## cubic silver orthovanadate (No. 218)
r²SCAN results
density: 6.41 g/cm³
E_hull (compound itself excluded from the hull): 33 meV per atom
cohesive energy per atom: 4.31 eV/atom

## UO3 (Pnma)
r²SCAN results
magnetic moment: 0.00 Bohr magnetons per atom

## tetragonal Sn2Ta5Ti (No. 115)
PBE results
heat of formation: -0.07 eV/atom

## rhombohedral BaH2Ni3O10V2 (No. 166)
r²SCAN+U results
heat of formation: -2.01 eV/atom

## Ta4Fe3 (P6/mmm)
r²SCAN results
maximum local magnetic moment: 2.09 Bohr magnetons
magnetisation μ_0M: 0.54 T
spin polarization ratio at the Fermi energy (absolute value): 22 %
E(lowest non-FM order) − E(FM): 11 meV per magnetic atom

## Zr4Cu3 (R-3m)
r²SCAN results
cell volume per atom: 18.2 Å^3/atom

## hexagonal CaGeZn (No. 194)
PBE results
cell volume per atom: 22.1 Å^3/atom

## orthorhombic NO6Si3 (No. 36)
r²SCAN results
cell volume per atom: 15.4 Å^3/atom

## monoclinic dysprosium borate (No. 15)
r²SCAN+rVV10 results
remark: 4f moments left out
magnetic moment: 0.00 Bohr magnetons per atom

## tetragonal GaIrLa (No. 129)
PBE results
magnetic moment: 0.00 Bohr magnetons per atom

## tetragonal bismuth oxide fluoride (No. 84)
HSE06 results
cell volume per atom: 18.8 Å^3/atom
experiment: BiOF (P4/nmm): volume = 14.57 Å³/atom (diffraction)

## monoclinic AgF8W (No. 11)
r²SCAN+U results
computed band gap E_g: 1.22 eV